{"compound": "TiWVC2", "space_group": "R3m", "method": "DFT-r2SCAN", "computed electronic band gap [eV]": 0.00}
{"compound": "tetragonal Mg2HgZnO4", "space_group": "No. 99", "method": "DFT-r2SCAN", "cell volume per atom [Å³ per atom]": 11.2}
{"compound": "orthorhombic Al4PAs3", "space_group": "No. 25", "method": "r²SCAN+D3(BJ)", "computed direct gap Eg,dir [eV]": 1.760}
{"compound": "tetragonal CdGeSe2", "space_group": "No. 140", "method": "rev-vdW-DF2", "computed electronic band gap [eV]": 0.00}
{"compound": "monoclinic Zr3CN2", "space_group": "No. 12", "system": "ordered C2/m structure with 50% unlike-atom pairs", "method": "DFT-r2SCAN", "density of states N(E) averaged over approximately EF ± 0.4 eV [states/eV per atom]": 0.266}
{"compound": "In4Ga3P7", "space_group": "R3m", "method": "PET-OMat-S (machine-learned potential)", "formation energy from the elements [eV per atom]": -0.28}
{"compound": "SnGeAs2", "space_group": "I-42d", "method": "PET-MAD-S 1.6 (machine-learned potential)", "remark": "doubtful: it relaxed to a cell whose proportions differ from the given one's by over 8%; without LO-TO splitting", "highest Γ-point phonon frequency [1/cm]": 252}
{"compound": "Ge3Si", "space_group": "P-3m1", "system": "+0.8% uniaxial strain along [0001]", "method": "DFT-PBE", "ΔE vs. the undeformed cell [meV atom⁻¹]": 0.653, "uniaxial normal stress (compression negative) [GPa]": 1.181}
{"compound": "orthorhombic RuTa2NbO8", "space_group": "No. 65", "system": "with the lattice vectors of RuIr2NbO8", "method": "DFT-PBE", "density of states N(E) averaged over approximately EF ± 0.4 eV [states/eV per atom]": 0.356}
{"compound": "trigonal InGaP2", "space_group": "No. 156", "system": "+2% uniaxial deformation along [11-20]", "method": "PBE+D3(BJ)", "computed direct gap Eg,dir [eV]": 0.570, "measured": "unstrained InGaP2 (alloy, F-43m): band gap = 1.9 eV (295 K)"}
{"compound": "trigonal Ga2InN2As", "space_group": "No. 156", "system": "P = 6 GPa", "method": "DFT-PBEsol", "computed electronic band gap [eV]": 0.00}
{"compound": "trigonal Mo2SSe2Te", "space_group": "No. 156", "system": "sheared by +4.5% between the [11-20] and [0001] axes", "method": "PBE+D3(BJ)", "mean nearest-neighbor separation [Å]": 2.519, "smallest first-neighbour distance of tellurium [Å]": 2.693, "largest Te–ligand distance in the first coordination shell [Å]": 2.701}